Computed values

Task: estimate the PET-OMAD-S+D3(BJ) (machine-learned potential) result for C8H6Br4 (space group P-1, #2) (at a pressure of 6 GPa).
Answer: mean atomic volume 10.8 Å³/atom
Experimentally, C8H6Br4 (P-1) at ambient pressure has a volume of 14.70 Å³/atom (100 K, diffraction).

Q: What does BLYP give for Co2Ni6Pd (space group C2/m, #12)?
A: The mean density of states in a window of roughly ±0.2 eV centred on EF is 1.248 states/eV per atom, the DOS spin polarization near EF is -74.77 % and the maximum local spin moment is 1.726 μ_B.

Task: estimate the r2SCAN result for CoFeGeV (space group P4mm, #99).
Answer: polycrystalline longitudinal sound velocity 5.583 km s⁻¹, vt (polycrystal) 3.065 km s⁻¹ and Debye characteristic temperature from elastic data 444.1 K

Task: estimate the GW (G₀W₀@HSE06) result for ordered CsBa0.5Sr0.5TeF (space group P4mm, #99).
Answer: computed VBM–CBM gap 2.74 eV

Q: What does SCAN+rVV10 give for HfVMo2N2 (space group Amm2)?
A: The mean density of states in a window of roughly ±0.2 eV centred on EF is 0.652 states/eV per atom.

Q: What does HSE06+D3(BJ) give for ordered GeS0.8Se1.2 (space group P3m1, #156) (remark: doubtful: it includes the strain energy of another functional's geometry)?
A: The formation enthalpy is -0.25 eV atom⁻¹.

Task: estimate the PET-OMat-S (machine-learned potential) result for CoGeSm (space group P4/nmm, #129).
Answer: bulk modulus K 70 GPa

Task: estimate the PET-OMAD-S (machine-learned potential) result for ordered Rh5Sn0.5Ge2.5 (space group Pm, #6) (remark: without LO-TO splitting).
Answer: top zone-centre optical mode 276 cm^-1

Task: estimate the SOGGA result for HfGa2-type Al2Ti (at a pressure of 10 GPa).
Answer: mean atomic volume 14.4 Å³/atom
In experiments on Al2Ti (Cmmm) at ambient pressure, the volume is 16.09 Å³/atom (diffraction).

Q: What does r2SCAN give for CoSc2O (space group R-3m)?
A: The mean atomic volume is 13.6 Å³/atom.

Q: What does MS2 give for AlAsIn3N3 (space group P3m1, #156)?
A: The mean density of states in a window of roughly ±0.2 eV centred on EF is 0.153 states/eV per atom.

Task: estimate the r2SCAN result for ordered RhPdSb0.5As0.5 (space group P4mm, #99) (under uniaxial strain of +2% in the [110] direction).
Answer: computed VBM–CBM gap 0.00 eV

Q: What does r2SCAN give for Pd3Si4 (space group C2/m, #12)?
A: The mean atomic volume is 15.8 Å³/atom.

Q: What does HSE06 give for FeMnPt2 (space group Pmmm, #47) (remark: not the ground state; doubtful: it relaxed to a cell whose proportions differ from the given one's by over 8%)?
A: The lowest q = 0 optical phonon frequency ν_opt (minus sign if imaginary) is 92.94 cm^-1.

Task: estimate the HSEsol result for Ta5VCr2 (space group I4/mmm) (+3% biaxial strain in the (110) plane).
Answer: mean atomic volume 16.0 Å³/atom

Task: estimate the CHGNet 0.3.0+D3(BJ) (machine-learned potential) result for C8H18N2Te4 (space group C2/m, #12) (remark: doubtful: it relaxed to a cell whose proportions differ from the given one's by over 8%; without LO-TO splitting).
Answer: top zone-centre optical mode 3017 cm^-1

Task: estimate the PET-OMAD-S (machine-learned potential) result for Al7AsN3P3 (space group Imm2, #44).
Answer: mean atomic volume 15.7 Å³/atom

Task: estimate the r2SCAN result for Ag13In3 (space group Amm2, #38) (under uniaxial strain of -1% in the [100] direction).
Answer: mean atomic volume 18.1 Å³/atom

Q: What does PBEsol give for IrSb2Zr6 (space group P-62m, #189)?
A: The formation enthalpy is -0.74 eV atom⁻¹.

Q: What does BEEF-vdW give for NaAcPb2S4 (space group Cmme) (remark: doubtful: it includes the strain energy of another functional's geometry)?
A: The total-energy difference E − E(ordered I4/mmm) is 19.53 meV atom⁻¹.

Q: What does r2SCAN+D3(BJ) give for GaSeTeTl (space group P-6m2, #187) (-4.5% equibiaxial strain in (0001)) (remark: doubtful)?
A: The strain energy per atom is 21.76 meV atom⁻¹.

Q: What does PBEsol give for GeMgPb2Te4 (space group Cmmm, #65)?
A: The mean atomic volume is 30.1 Å³/atom.

Task: estimate the r2SCAN+SOC result for β-tungstia (space group Pbcn, #60) (at a pressure of 4 GPa).
Answer: mean atomic volume 12.6 Å³/atom
In experiments on WO3 (P21/c) at ambient pressure, the volume is 13.22 Å³/atom (diffraction).

Task: estimate the PBEsol result for Mg2PdAl (space group P63/mmc).
Answer: elastic stiffness coefficient c33 124.2 GPa, elastic stiffness coefficient c44 46.94 GPa, isotropic Poisson ratio (VRH) 0.264, polycrystalline longitudinal sound velocity 5.786 km s⁻¹, vt (polycrystal) 3.275 km s⁻¹ and Debye characteristic temperature from elastic data 415.2 K